First-principles data

Within B3LYP, TlScRb2Cl6 (Fm-3m, #225) is found to have a calculated band gap of 4.8 eV. beta-Ga2O3 (C2/m, #12) was studied in PBE+D3, where its calculated band gap equals 1.9 eV. Measurements on it find a band gap of 4.6 eV (beta, monoclinic, powder, 300 K, diffuse reflectance). Within DFT (LDA), the (11-20) surface of PbSnSSe (R3m) (8.5 Å film) is found to have a calculated band gap of 0.8 eV. Within HSE03, In3NAs2 (Imm2, #44) is found to have a calculated band gap of 0.0 eV. Within HSE06@PBE, a (100)-oriented HfSiO4 surface (I-4m2, #119) (7.5 Å film) is found to have a calculated band gap of 4.9 eV. As measured, bulk HfSiO4 (amorphous) has a band gap of 6.0 eV. HfSnSe4 (Pc) was studied in DFT-PBE, where its calculated band gap equals 0.0 eV. Within DFT-r2SCAN, B4P2AsSb (Pmm2, #25) is found to have a calculated band gap of 0.8 eV. Pt2Bi3Sb (R-3) was studied in DFT-PBEsol, where its calculated band gap equals 0.0 eV. a (11-20)-oriented NiAs-type NiTe surface (6.0 Å film) was studied in DFT-r2SCAN, where its calculated band gap equals 0.0 eV. a (100)-oriented ordered In0.8Al0.2P0.8Sb0.2 surface (I-4, #82) (14.0 Å film) was studied in DFT-PBEsol, where its calculated band gap equals 0.9 eV. Cd2SeTe (P3m1) was studied in DFT-PBEsol, where its calculated band gap equals 0.2 eV. Within DFT-r2SCAN, a (110)-oriented zinc-blende BN surface (7.6 Å film) is found to have a calculated band gap of 3.0 eV. Experimentally, bulk BN (cubic, F-43m) has a band gap of 6.4 eV. a (010)-oriented fergusonite NbLaO4 surface (C2/c, #15) (5.7 Å film) was studied in HSE06@PBE (remark: doubtful), where its calculated band gap equals 6.8 eV. Experiment gives NbLaO4 (C2/c) an optical gap of 4.35 eV (from a fit that allows for excitons, at an unstated temperature, by diffuse reflectance, on a powder). Within optB86b-vdW, a two-dimensional (2D) nanosheet of PtSSe (C2/m, #12) (3 layers) is found to have a calculated band gap of 0.3 eV. a (11-20)-oriented Al2InP3 surface (P3m1, #156) (4.0 Å film) was studied in HSE06@PBE, where its calculated band gap equals 2.9 eV. Cd2PI (R3m, #160) was studied in HSE06@PBE, where its calculated band gap equals 0.8 eV.